Compound; Space group; System; Functional; Remark; Result; expt.
Hg2SnSiAs4; I-4; +1% biaxial strain in the (001) plane; DFT-LDA; -; mean atomic volume 25.6 Å^3/atom; -
Cs2ZrCl6; P-3m1, no. 164; -; r2SCAN meta-GGA; without LO-TO splitting; top zone-centre optical mode 320 cm^-1; -
perovskite MgGeO3; Pnma; -; PBEsol+D3(BJ); -; average electron effective mass 0.38 mₑ; -
CaZnSi; Imma, no. 74; -; PET-OMAD-S (machine-learned potential); -; "G_H 40.78 GPa; VRH-averaged elastic modulus E 100.7 GPa; isotropic Poisson ratio (VRH) 0.234; polycrystalline longitudinal sound velocity 5.361 km/s; speed of sound (shear waves, polycrystal) 3.157 km/s; θ_D from the mean sound velocity 397.0 K"; -
In4Ga2AsP3Sb2; P1; -; HSE06 hybrid DFT; -; computed band gap E_g 0.58 eV; -
MnP-type NiGe; -; +2% uniaxial strain along [001]; HSE06 hybrid DFT; -; mean atomic volume 13.3 Å^3/atom; unstrained NiGe (Pnma): volume = 13.40 Å³/atom (diffraction)
Mg2CuAlSe4; I-42m; -1.5% biaxial strain in the (100) plane; PET-OMAD-S (machine-learned potential); -; "strain energy 1.887 meV atom⁻¹; mean in-plane stress σ_∥ (positive = tensile) -0.869 GPa"; -
YScGe2O7; C2, no. 5; -; HSE06+BSE; -; n at 589 nm including e–h interaction 1.973; -